Q: What does PET-OMat-S (machine-learned potential) give for α-silicon nitride ((0001) biaxial strain, ε = +0.5%)?
A: The volume is 11 Å³/atom.
Experiment gives unstrained Si3N4 (P31c) a volume of 10.49 Å³/atom (diffraction).

Task: estimate the HSE06@PBE result for rhombohedral perovskite cesium germanium chloride ((0001) in-plane biaxial strain of +1.5%, no out-of-plane cell relaxation).
Answer: computed band gap 3.0 eV

Task: estimate the GLLB-SC result for BaSrTi2O6 [Fm-3m] (+0.75% biaxial strain in the (001) plane).
Answer: computed band gap 3.8 eV
Experimentally, Ba0.5Sr0.5TiO3 (alloy, Pm-3m) has an optical gap of 3.05 eV (film, spin-coated at 5500 rpm on Si, annealed at 850 C, Tauc plot from reflectance).

Q: What does PBE+U give for Li2SnV3O8 [Cc, No. 9]?
A: The magnetic moment is 0.4 μB/atom.

Q: What does LDA give for HfTi3Si4 [Pmmm]?
A: The volume is 15 Å³/atom.

Q: What does GGA-PBE give for Sr2AsH [P4/mmm, No. 123] ((001) in-plane biaxial strain of -3%, no out-of-plane cell relaxation)?
A: The energy relative to the unstrained cell is 17.10 meV/atom and the mean in-plane stress, positive in tension is -3.583 GPa.

Task: estimate the PET-OMAD-S (machine-learned potential) result for gallium nitride [R-3m, No. 166].
Answer: energy relative to the zinc blende structure 538.2 meV/atom

Task: estimate the r²SCAN result for cesium hexafluoromanganate(IV) [Fm-3m, No. 225].
Answer: computed band gap 3.5 eV